Computed values

Task: estimate the HSE result for the sodium lithium strontium bromide NaLiSrBr4 (Cm, #8).
Answer: average volume per atom 32.5 Å3/atom

Task: estimate the DFT-LDA result for F3O4PSn3 (R3, #146).
Answer: average volume per atom 14.8 Å3/atom
In the lab, it shows a volume of 17.34 Å³/atom (diffraction).